First-principles data

When wurtzite MgO (P63mc) (+1.6% uniaxial strain along [11-20]) is calculated with DFT-PBEsol, the cell volume per atom is 11.8 Å3/atom. In experiments on unstrained MgO (Fm-3m), the volume is 9.35 Å³/atom (300 K, diffraction).

We ran DFT-PBE on vacancy-ordered double perovskite SnRb2Cl6 and found that its cell volume per atom is 31.5 Å3/atom. Experimentally, SnRb2Cl6 (Fm-3m) has a volume of 28.94 Å³/atom (diffraction).

We ran RPBE on InAl3 (I4/mmm) (-1% biaxial strain in the (001) plane) (remark: doubtful: the k-mesh, or the interpolation on it, may be too coarse) and found that its cell volume per atom is 19.5 Å3/atom.

We ran DFT-PBEsol on Ag5Au3 (Pm) (-2% uniaxial strain along [100]) and found that its cell volume per atom is 16.7 Å3/atom.

We ran PET-OMat-S (machine-learned potential) on ZnGa2As2 (Cmmm) and found that its cell volume per atom is 19.8 Å3/atom.

We ran MACE-MPA-0+D3(BJ) (machine-learned potential) on AlGaCu2O4 (P2/m) (at 7.5 GPa) and found that its cell volume per atom is 10.2 Å3/atom.

When Ba6ZnV2O12 (C2/m) is calculated with PBE+U, the cell volume per atom is 15.7 Å3/atom.

When Fe2PdCo (P3m1) is calculated with DFT-PBEsol, the cell volume per atom is 12.1 Å3/atom.

When rock-salt ZrN (Fm-3m) (+2.4% biaxial strain in the (001) plane) is calculated with DFT-r2SCAN, the cell volume per atom is 12.5 Å3/atom. Experiment gives unstrained ZrN (Fm-3m) a volume of 11.99 Å³/atom (diffraction).

We ran DFT-r2SCAN on AlW (Cmmm) and found that its cell volume per atom is 15.2 Å3/atom.

When Pd2GeIn (C222) (at 2.5 GPa) is calculated with PET-MAD-S 1.6 (machine-learned potential), the cell volume per atom is 16.9 Å3/atom.

When AuAgK4SbAs (Cm) (+0.75% biaxial strain in the (001) plane) is calculated with PET-OMAD-S (machine-learned potential), the cell volume per atom is 31.1 Å3/atom.